Within r2SCAN+U, Ac2CuFeO6 (space group I4/m) is found to have a density of 9.03 g/cm³ and an energy above competing phases of -16 meV/atom.
PtHf4N3 (space group P63/mmc) was studied in PBEsol, where its bulk modulus equals 241 GPa.
Within r2SCAN, the (100) surface of ZrRuSe (space group F-43m) is found to have a work function of 3.43 eV.
NbC6 (space group P6/mmm) (double counting: fixed, bands: pbesol, kelvin: 600) was studied in PBEsol+DMFT at 600 K with a fixed double counting, paramagnetic, where its paramagnet's gap by DMFT equals 0.0 eV, its mass enhancement by DMFT equals 1.60, its electronic heat capacity coefficient γ by DMFT, per formula unit equals 12.2 mJ/(mol K²), its paramagnet's largest lasting local moment along one axis by DMFT equals 0.50 μB and its largest instantaneous local moment along one axis by DMFT equals 1.68 μB.
Within r2SCAN+rVV10, MnS2 (space group R-3m) is found to have an energy of formation of -0.80 eV/atom. In experiments on MnS2 (hauserite, Pa-3), the formation enthalpy is -223.8 kJ/mol (298.15 K).
the HfFeP (210) surface (space group Pnma) was studied in r2SCAN, where its surface energy equals 1.67 J/m2.
LiV3Mo6N12 (space group P21/c) was studied in PBEsol, where its largest atomic moment equals 0.86 μB, its magnetisation equals 0.10 T, its size of the spin polarisation at Fermi level equals 82 % and its lead of parallel spins over the best other order equals 25 meV per magnetic atom.
the Fe4Co3Ni (100) surface (space group P2/m) was studied in r2SCAN, where its surface energy equals 2.47 J/m2.
Within r2SCAN, the Ta5CN4 (20-25) surface (space group P-6m2) is found to have a surface energy of 3.02 J/m2.
Within r2SCAN+U+rVV10, Sn (elemental tin) (space group P6/mmm) is found to have an energy of formation of 0.08 eV/atom. When Sn (grey, Fd-3m) is measured, the formation enthalpy is -2.09 kJ/mol, or -0.0217 eV/atom (298 K, relative to white Sn).
LaCo14B2 (space group I4/mmm) was studied in r2SCAN, where its density equals 8.38 g/cm³, its energy above competing phases equals 70 meV/atom, its cohesive energy equals 4.91 eV/atom and its states at Fermi level equals 0.63 per eV per atom.
Within r2SCAN+rVV10, BiSnCl5 (space group P21/c) is found to have an energy of formation of -1.23 eV/atom.
Ti13Ga3B20 (space group P-3m1) was studied in r2SCAN, where its energy of formation equals -1.00 eV/atom.
Na4CuHgO3 (space group P4/mmm) was studied in r2SCAN, where its net moment equals 0.00 μB/atom.
Ba3Ca2O5 (space group Cm) was studied in r2SCAN, where its energy of formation equals -2.85 eV/atom.
Ge2TaSe4 (space group C2/m) was studied in r2SCAN+rVV10, where its net moment equals 0.00 μB/atom.
BiSeO2 (space group P-1) was studied in r2SCAN+rVV10, where its volume equals 17.5 Å³/atom.
Within PBEsol, CrAl4C4 (space group P21/m) is found to have a net moment of 0.00 μB/atom.
Mg4TaN4 (space group C2) was studied in r2SCAN, where its energy of formation equals -1.09 eV/atom.
Ag3ScO3 (space group P63/mmc) was studied in r2SCAN, where its density equals 7.05 g/cm³, its energy above competing phases equals 215 meV/atom, its cohesive energy equals 4.30 eV/atom and its states at Fermi level equals 0.04 per eV per atom.
Pd5Te (space group P6322) was studied in PBEsol, where its volume equals 15.5 Å³/atom.
Within r2SCAN+rVV10, NiSnSb2S6 (space group P21/c) is found to have a net moment of 0.00 μB/atom.
Cu2O(SeO3) (space group Cc) was studied in r2SCAN+U, where its bulk modulus equals 87 GPa. In experiments on Cu2O(SeO3) (cubic, P213), the bulk modulus is 74.8 GPa (quoted from earlier high-pressure experiment).
AgNOF4 (space group P21/c) was studied in HSE06, where its calculated least direct gap equals 4.01 eV, its density equals 3.34 g/cm³ and its energy above competing phases equals -28 meV/atom.
Within r2SCAN, Cu4PdAl5O10 (space group R-3m) is found to have an energy of formation of -2.27 eV/atom.
the LiAgF4 (11-1) surface (space group C2/m) was studied in r2SCAN, where its surface energy equals 0.20 J/m2.
Ag3InGeO5 (space group P-1) was studied in r2SCAN, where its volume equals 14.2 Å³/atom.
Within PBEsol, Fe4Be3Si (space group I4/mcm) is found to have a volume of 9.4 Å³/atom.
Li9Ca2AlNF13 (space group I4mm) was studied in HSE06, where its calculated band gap equals 4.33 eV.
MnInF5 (space group Pbam) was studied in r2SCAN+U, where its calculated least direct gap equals 1.02 eV.
Within r2SCAN+rVV10, Ag4Se (space group P21/m) is found to have a net moment of 0.00 μB/atom.
ScGa3N4 (space group Cmc21) was studied in r2SCAN, where its energy of formation equals -0.97 eV/atom.